Calculated properties

We ran DFT-PBEsol on Cu and found that its D(E) averaged from about 0.2 eV below to about 0.2 eV above EF is 0.296 states/eV per atom, its average band velocity magnitude at EF is 10.98 10⁵ m/s, its shear modulus (VRH average) is 59.10 GPa, its Young's modulus (Voigt–Reuss–Hill average) is 158.3 GPa, its Poisson's ratio (Voigt–Reuss–Hill average) is 0.340 and its polycrystalline P-wave velocity is 5.117 km/s. Experimentally, it has a shear modulus of 45.5 GPa (polycrystal, 291 K, worked, oscillation method), a Young's modulus of 123 GPa (approximate value), a Poisson's ratio of 0.35 (fcc) and a longitudinal speed of sound of 4560 m/s.

When W3Ag (P2/m) (+1% biaxial strain in the (010) plane) is calculated with DFT-PBEsol, the D(E) averaged from about 0.2 eV below to about 0.2 eV above EF is 0.715 states/eV per atom.

When CuMg4P3 (P-6m2, No. 187) (P = 1 GPa) is calculated with LAK, the D(E) averaged from about 0.2 eV below to about 0.2 eV above EF is 0.272 states/eV per atom.

We ran DFT-PBE on TiTa3NbC5 (Imm2, No. 44) (uniaxially strained by +0.75% along [001]) and found that its D(E) averaged from about 0.2 eV below to about 0.2 eV above EF is 0.314 states/eV per atom, its energy difference ΔE with respect to the unstrained lattice is 0.906 meV atom⁻¹ and its longitudinal stress in uniaxial tension (+) or compression (−) is 3.599 GPa.

We ran DFT (LDA) on B2 MgSc (Pm-3m) (on the lattice of MgLu) and found that its D(E) averaged from about 0.2 eV below to about 0.2 eV above EF is 1.307 states/eV per atom and its average band velocity magnitude at EF is 3.040 10⁵ m/s.

When CuO (P42/mmc, No. 131) is calculated with PBEsol+D3, the D(E) averaged from about 0.2 eV below to about 0.2 eV above EF is 0.552 states/eV per atom and the average band velocity magnitude at EF is 3.038 10⁵ m/s.

When VWS2Se2 (P3m1, No. 156) (keeping the TaWS2Se2 lattice) is calculated with DFT (LDA), the D(E) averaged from about 0.2 eV below to about 0.2 eV above EF is 0.474 states/eV per atom, the spin polarization P close to the Fermi level is -23.24 % and the maximum local spin moment is 0.446 Bohr magnetons.

When AgS3 (Im-3m) is calculated with DFT-PBEsol (remark: doubtful), the D(E) averaged from about 0.2 eV below to about 0.2 eV above EF is 0.434 states/eV per atom and the average band velocity magnitude at EF is 7.188 10⁵ m/s.

We ran DFT-PBEsol on fct CoPt and found that its D(E) averaged from about 0.2 eV below to about 0.2 eV above EF is 1.108 states/eV per atom, its average band velocity magnitude at EF is 3.874 10⁵ m/s, its spin polarization P close to the Fermi level is -61.95 %, its maximum local spin moment is 1.817 Bohr magnetons, its direction-averaged ωp is 7.071 eV and its bare in-plane plasma frequency ωp,ab is 7.289 eV. In the lab, it shows an ordered moment of 1.7 μB (for Co, on a powder).

We ran DFT (r2SCAN) on body-centered cubic Ta (P = 8 GPa) and found that its D(E) averaged from about 0.2 eV below to about 0.2 eV above EF is 1.217 states/eV per atom and its average band velocity magnitude at EF is 6.407 10⁵ m/s.

We ran DFT-PBEsol on GdScFe4 (F-43m, No. 216) (P = 12 GPa) (remark: not the ground state) and found that its D(E) averaged from about 0.2 eV below to about 0.2 eV above EF is 0.898 states/eV per atom, its spin polarization P close to the Fermi level is -16.45 % and its maximum local spin moment is 6.657 Bohr magnetons.

We ran DFT (r2SCAN) on face-centered cubic Pb and found that its D(E) averaged from about 0.2 eV below to about 0.2 eV above EF is 0.483 states/eV per atom, its average band velocity magnitude at EF is 14.66 10⁵ m/s, its direction-averaged ωp is 9.493 eV and its ρ0λ averaged over transport directions is 8.189 10⁻¹⁶ Ω m². In experiments on it, the plasma energy is 7.36 eV (from a Drude fit to permittivity).

We ran DFT-PBE on a sheet of MoReS4 (+1.6% in-plane biaxial strain) (remark: doubtful: the average over energy may be far from the value at the Fermi level itself, and can even change the other way) and found that its D(E) averaged from about 0.2 eV below to about 0.2 eV above EF is 0.589 states/eV per atom.

We ran DFT-PBEsol on WPN3 (Amm2) (-1% biaxial strain in the (010) plane) (remark: doubtful) and found that its D(E) averaged from about 0.2 eV below to about 0.2 eV above EF is 0.118 states/eV per atom.

We ran DFT-PBE on Fe2Co4InSb (R-3m, No. 166) (remark: doubtful) and found that its D(E) averaged from about 0.2 eV below to about 0.2 eV above EF is 0.690 states/eV per atom and its spin polarization P close to the Fermi level is -49.28 %.

When PbSiPAs (R3m) is calculated with rev-vdW-DF2, the D(E) averaged from about 0.2 eV below to about 0.2 eV above EF is 0.302 states/eV per atom and the average band velocity magnitude at EF is 9.874 10⁵ m/s.

When L10 PtNi (P4/mmm, No. 123) (P = 8 GPa) is calculated with AM05, the D(E) averaged from about 0.2 eV below to about 0.2 eV above EF is 1.845 states/eV per atom.

We ran DFT-PBEsol on WReS2Se2 (P3m1, No. 156) and found that its D(E) averaged from about 0.2 eV below to about 0.2 eV above EF is 0.461 states/eV per atom.

When BaNiS2 (P4/nmm) (-2% uniaxial strain along [110]) is calculated with RPBE (remark: doubtful), the D(E) averaged from about 0.2 eV below to about 0.2 eV above EF is 0.469 states/eV per atom.

We ran DFT-PBE on NbP (P-6m2) and found that its D(E) averaged from about 0.2 eV below to about 0.2 eV above EF is 0.277 states/eV per atom.

When a sheet of FeSe is calculated with DFT-PBE (remark: doubtful), the D(E) averaged from about 0.2 eV below to about 0.2 eV above EF is 0.718 states/eV per atom.

When TaZrW2 (P2/m, No. 10) (keeping the TaNbW2 lattice) is calculated with DFT-PBEsol, the D(E) averaged from about 0.2 eV below to about 0.2 eV above EF is 1.044 states/eV per atom and the average band velocity magnitude at EF is 4.546 10⁵ m/s.

We ran DFT-PBE on LiMg2 (P63/mmc, No. 194) (uniaxially strained by +1% along [0001]) (remark: doubtful) and found that its D(E) averaged from about 0.2 eV below to about 0.2 eV above EF is 0.386 states/eV per atom.

When rock-salt TiN (Fm-3m) is calculated with DFT-PBE, the D(E) averaged from about 0.2 eV below to about 0.2 eV above EF is 0.423 states/eV per atom, the average band velocity magnitude at EF is 7.051 10⁵ m/s, the direction-averaged ωp is 7.685 eV and the ρ0λ averaged over transport directions is 6.045 10⁻¹⁶ Ω m². Experiment gives TiN (Fm-3m) a plasma energy of 7 eV.

We ran DFT (LDA) on TiVGe4 (F222, No. 22) (uniaxially strained by +1% along [010]) and found that its D(E) averaged from about 0.2 eV below to about 0.2 eV above EF is 0.469 states/eV per atom.

When Nb3Sn (Pm-3m, No. 221) (P = 1.5 GPa) is calculated with DFT (LDA), the D(E) averaged from about 0.2 eV below to about 0.2 eV above EF is 1.018 states/eV per atom and the average band velocity magnitude at EF is 3.067 10⁵ m/s.

When MgCuO2 (P-6m2, No. 187) (biaxial ε∥ = -1%, (0001) plane) is calculated with DFT (LDA), the D(E) averaged from about 0.2 eV below to about 0.2 eV above EF is 0.432 states/eV per atom, the average band velocity magnitude at EF is 3.182 10⁵ m/s, the energy difference ΔE with respect to the unstrained lattice is 1.810 meV atom⁻¹ and the mean in-plane normal stress in the tension-positive convention is -2.772 GPa.

We ran DFT-PBE on TaVC2 (P4/mmm, No. 123) and found that its D(E) averaged from about 0.2 eV below to about 0.2 eV above EF is 0.495 states/eV per atom and its average band velocity magnitude at EF is 5.261 10⁵ m/s.

When Mn3Fe3SnGe (P-6m2, No. 187) (P = 2.5 GPa) is calculated with DFT (LDA), the D(E) averaged from about 0.2 eV below to about 0.2 eV above EF is 0.892 states/eV per atom, the spin polarization P close to the Fermi level is 16.89 % and the maximum local spin moment is 1.733 Bohr magnetons.

We ran rSCAN on TiTa (Cmmm, No. 65) and found that its D(E) averaged from about 0.2 eV below to about 0.2 eV above EF is 1.685 states/eV per atom and its average band velocity magnitude at EF is 3.570 10⁵ m/s.

We ran DFT (r2SCAN) on FeGe2 (P4/mmm, No. 123) and found that its D(E) averaged from about 0.2 eV below to about 0.2 eV above EF is 0.440 states/eV per atom, its average band velocity magnitude at EF is 3.827 10⁵ m/s, its spin polarization P close to the Fermi level is -36.22 % and its maximum local spin moment is 1.825 Bohr magnetons. Experimentally, FeGe2 (tetragonal Al2Cu type, I4/mcm) has an ordered moment of 1.2 μB (for Fe).

When Ti6GaBSb (P-6, No. 174) (uniaxially strained by -0.5% along [0001]) is calculated with DFT-PBE, the D(E) averaged from about 0.2 eV below to about 0.2 eV above EF is 0.667 states/eV per atom, the energy difference ΔE with respect to the unstrained lattice is 0.271 meV atom⁻¹ and the longitudinal stress in uniaxial tension (+) or compression (−) is -0.781 GPa.